Within revTPSS, intermetallic FeCoMnNi [Pmmm] (uniaxial ε_[100] = +2%, ε_⊥ = 0) is found to have a D(E) averaged from about 0.2 eV below to about 0.2 eV above E_F of 1.293 states/eV per atom, a mean Fermi velocity ⟨v_F⟩ of 2.679 10⁵ m/s, a spin polarization around the Fermi energy of 26.87 % and a max. atomic spin moment m_s of 1.938 μB. Within PBE, cuprous oxide [Pn-3m] (remark: without LO-TO splitting) is found to have a highest optical phonon frequency at Γ of 609 cm⁻¹. Experiment gives it a highest zone-centre phonon of 605 cm⁻¹ (cuprite, single crystal, infrared reflectance with Kramers-Kronig transformation). the indium gallium selenide InGaSe2 [I222] (+1% strain applied along the [010] axis) was studied in PBEsol, where its a equals 6.467 Å, its b-axis length equals 7.815 Å, its cell length c equals 7.778 Å, its mass per unit volume equals 5.788 g/cm^3, its mean NN distance equals 2.661 Å and its d_min(Ga–first shell) equals 2.444 Å. titanium orthosilicate [F-43m] was studied in PBE (remark: doubtful), where its m_h* (harmonic average over directions) equals 1.660 m0. Within WC, Li3Na [Fm-3m] is found to have a computed bandgap energy of 0.0 eV. Within PBE, hafnium nitride [P63/mmc] (under biaxial strain of +1% in the (0001) plane, other dimensions fixed) (remark: doubtful) is found to have a mean Fermi velocity ⟨v_F⟩ of 4.728 10⁵ m/s. the cobalt nickel silicide CoNi3Si4 [R3] was studied in BLYP, where its computed bandgap energy equals 0.0 eV. Within r2SCAN, Cs2BaV4O12 [P4/mmm] is found to have a computed minimum direct energy gap of 3.083 eV. Within PBEsol, intermetallic RhCo3 [P-6m2] (P = 20 GPa) is found to have an a of 2.494 Å, a cell length c of 7.838 Å, a mass per unit volume of 11.01 g/cm^3, a mean NN distance of 2.395 Å, a d_min(Rh–first shell) of 2.494 Å and a largest Rh–ligand distance in the first coordination shell of 2.501 Å. AlZrCN [P4/mmm] was studied in PBE, where its volume per atom equals 11 A^3/atom. HZO [P-4m2] (P = 4 GPa) was studied in r2SCAN, where its volume per atom equals 11 A^3/atom. Within SevenNet-l3i5 (machine-learned potential), intermetallic FeCo3 [Pmm2] is found to have a volume per atom of 11 A^3/atom. Within PBEsol0, high-temperature clinoenstatite (magnesium metasilicate) is found to have a computed bandgap energy of 6.9 eV. Measurements on MgSiO3 (enstatite, Pbca) find a band gap of 8.8 eV (300 K, normal-incidence specular reflectance). intermetallic NbW2Mo [Cmm2] (-1% biaxial strain parallel to (010)) was studied in PBE, where its D(E) averaged from about 0.2 eV below to about 0.2 eV above E_F equals 0.406 states/eV per atom and its mean Fermi velocity ⟨v_F⟩ equals 7.531 10⁵ m/s. C [Fd-3m] (-1.5% biaxial strain in the (001) plane) was studied in AIREBO (force field), where its E(ε) − E(0) equals 9.903 meV/atom and its average in-plane stress (tensile positive) equals -19.30 GPa. Within PBEsol, GeN2Zr [P4/mmm] (remark: without LO-TO splitting) is found to have a highest optical phonon frequency at Γ of 456 cm⁻¹.